* hexagonal Sc₃Ir₂Hg₃ in P6̄2m: MACE-MPA-0 (machine-learned potential) average volume per atom 19.6 Å³ per atom
* Cd4SnTe5 in I4/mmm: HSE theoretical band gap 0.00 eV
* LiPtPd2 in P4/mmm: PET-OMat-S (machine-learned potential) bulk modulus B_0 149 GPa
* Al4CN2O in I-42m: LDA theoretical band gap 1.89 eV
* orthorhombic LaInHgTe₃ in Cmcm: BEEF-vdW VRH shear modulus G 8.18 GPa, VRH Young's modulus 21.28 GPa, Poisson's ratio (Voigt–Reuss–Hill average) 0.301, polycrystalline longitudinal sound velocity 2.128 km/s, v_t (polycrystal) 1.135 km/s
* tetragonal YCuZnAl₂ in I4mm: r²SCAN average volume per atom 17.6 Å³ per atom
* monoclinic Pd₈Sn₃ in C2/m, +4.5% uniaxial strain along [100], other dimensions held: r2SCAN+D3(BJ)-ATM E_strained − E_unstrained 20.12 meV/atom, axial stress under uniaxial loading (tensile positive) 8.270 GPa
* tetragonal Ta₆VCrMn₈ in I4/mmm: HSE average volume per atom 13.4 Å³ per atom
* monoclinic ScCoTiSi₂ in C2/m: PET-OMat-S (machine-learned potential) average volume per atom 15.0 Å³ per atom
* cubic CaMoF₆ in Fm3̄m: r²SCAN DOS within ~0.2 eV of E_F 0.942 states/eV per atom, spin polarization P close to the Fermi level 100 %, maximum spin magnetic moment on a single atom 1.748 μ_B
* orthorhombic ordered CdSe₀.₅Te₀.₅ in Pmn2₁: r²SCAN theoretical band gap 0.86 eV
* trigonal CsZnInCl₆ in P312: evGW0@r2SCAN theoretical band gap 6.93 eV
* monoclinic Ga₄Al₂P₃As₃ in Pm: GGA-PBEsol directionally averaged hole effective mass (harmonic mean) 0.180 m₀
* rhombohedral TiZrCN in R3m, -2.4% uniaxial strain along [1-100]: v2-sregTM DOS within ~0.2 eV of E_F 0.302 states/eV per atom, average electron speed at the Fermi level 6.609 10⁵ m/s
* tetragonal LaFe₂CoC in P4/mmm: SevenNet-l3i5 (machine-learned potential) formation energy from the elements 0.01 eV/atom
* trigonal ordered In₀.₅Al₀.₅P₀.₅As₀.₅ in P3m1: HSE theoretical E_g (direct) 1.599 eV
* HfSe3 in P21/m, -2% biaxial strain in the (001) plane: TASK median of the energy distribution of optical transitions 4.975 eV
* rhombohedral SbN₉ in R3̄, at 0.5 GPa: HSE12s theoretical band gap 3.80 eV
* orthorhombic BaAg₂ZnSi in Imm2: mBEEF DOS within ~0.2 eV of E_F 0.309 states/eV per atom
* orthorhombic PbMgSe₂ in Pmmn: mBEEF theoretical E_g (direct) 1.736 eV
* Y2BiS in Fd-3m: r²SCAN formation energy from the elements -1.65 eV/atom
* trigonal ordered Cd₀.₁₂₅Zn₀.₈₇₅S₀.₈₇₅Se₀.₁₂₅ in P3m1: r²SCAN cell parameter a 3.858 Å, c 25.52 Å, crystal density 4.408 g/cm³, mean distance to the closest neighbouring atom 2.354 Å
* stannite Cu2HgGeS4 in I-42m, +2% uniaxial strain along [100], other dimensions held: r2SCAN+D3(BJ)+SOC E_strained − E_unstrained 2.552 meV/atom, axial stress under uniaxial loading (tensile positive) 2.075 GPa
* orthorhombic tridymite (SiO2) in C2221: PET-OMat-S (machine-learned potential) average volume per atom 15.6 Å³ per atom [measured: volume = 15.08 Å³/atom (diffraction)]